Calculated properties

Compound  Space group  System  Functional  Remark  Result  experiment
PdNi<sub>6</sub>  Immm, No. 71  -  PBE  -  magnetic moment 0.61 Bohr magnetons per atom  -
cassiterite (SnO<sub>2</sub>)  -  -  GW (G0W0 from PBE)  -  calculated direct band gap 1.806 eV  band gap = 3.6 eV (0 K)
B2AlP2As  P3m1  -1.2% uniaxial strain along [0001]  PET-MAD-S 1.6 (machine-learned potential)  without LO-TO splitting  highest optical phonon frequency at Γ 765 cm^-1  -
ordered HgSe<sub>0.75</sub>S<sub>0.25</sub>  P-43m, No. 215  biaxial ε<sub>∥</sub> = +2.4%, (001) plane  PET-MAD-S 1.6+D3(BJ) (machine-learned potential)  -  total energy per atom referenced to zero strain 2.860 meV/atom; ⟨σ<sub>∥</sub>⟩ (tension positive) 0.685 GPa  -
CsHgAs3O6  R3  -1% biaxial strain in the (0001) plane  r²SCAN  -  volume 19.7 A^3/atom  -
Sr2HfTiO6  Amm2  -  PBE  -  volume 13.4 A^3/atom  -
perovskite KTaO<sub>3</sub>  -  -  GW (G0W0 from PBE)  -  calculated direct band gap 3.886 eV  smallest direct gap = 4.35 eV (single crystal, spectroscopic ellipsometry)
LiAgGa2Si2  P-3m1  -  PBE  -  volume 18.0 A^3/atom  -